According to GGA-PBEsol, BaBiSe$_{3}$ [Imma, orthorhombic] has a bulk modulus of 45 GPa.
According to PET-OMAD-S (machine-learned potential), Li$_{4}$N$_{2}$Zn [R-3m, rhombohedral] has a bulk modulus of 68 GPa.
At the GGA-PBEsol level, RhSc$_{2}$Zn [P4/mmm, tetragonal] shows a bulk modulus of 108 GPa.
According to HSE, Sc2ZrIn [P4/mmm] has a bulk modulus of 76 GPa.
At the GGA-PBEsol level, BBiGa$_{3}$P$_{3}$ [Amm2, orthorhombic] shows a bulk modulus of 81 GPa.
At the PET-OMat-S (machine-learned potential) level, CuInMg$_{2}$S$_{4}$ [I-42m, tetragonal] shows a bulk modulus of 60 GPa.
At the PET-OMAD-S (machine-learned potential) level, hafnium(III) nitride [P6$_{3}$/mmc, hexagonal] shows a bulk modulus of 248 GPa. Experimentally, HfN (Fm-3m) has a bulk modulus of 260 GPa.
According to PET-OMAD-S (machine-learned potential), CGe$_{3}$Si$_{6}$Sn$_{2}$ [C2, monoclinic] has a bulk modulus of 81 GPa.
According to PET-OMat-S (machine-learned potential), Cd$_{7}$S$_{2}$Se$_{2}$Te$_{3}$ [R3m, rhombohedral] has a bulk modulus of 41 GPa.
According to PET-OMat-S (machine-learned potential), CuGa$_{2}$PSe$_{2}$ [I-4m2, tetragonal] has a bulk modulus of 65 GPa.
At the HSE level, Si2GeGa [Cm] shows a bulk modulus of 59 GPa.
At the GGA-PBEsol level, NaBeAs [P4/nmm] shows a bulk modulus of 48 GPa.